Calculations on ScInGa2O6 (space group R3) (+1.5% biaxial strain in the (0001) plane) with DFT (r2SCAN) (remark: doubtful) yield a m$_{h}$* (harmonic average over directions) of 2.101 m_0.

With DFT (LDA), we obtain for HfNb$_{3}$Si$_{2}$C$_{6}$ (space group P3m1, no. 156) a D(E) averaged from about 0.4 eV below to about 0.4 eV above E$_{F}$ of 0.296 states/eV per atom.

Calculations on Sn$_{2}$ZrTiO$_{6}$ (space group Amm2, no. 38) with MACE-MPA-0+D3(BJ) (machine-learned potential) (remark: doubtful: it relaxed to a cell whose proportions differ from the given one's by over 8%; without LO-TO splitting) yield a highest optical phonon frequency at Γ of 814 cm⁻¹.

In the lab, unstrained MnS2 (Pa-3) shows a band gap of 2.0 eV (approximate value quoted from Zhou et al.). Calculations on MnS$_{2}$ (manganese disulfide) (space group Pnnm, no. 58) (+1.5% (001) biaxial strain) with DFT (PBE) yield a computed E$_{g}$ of 0.00 eV.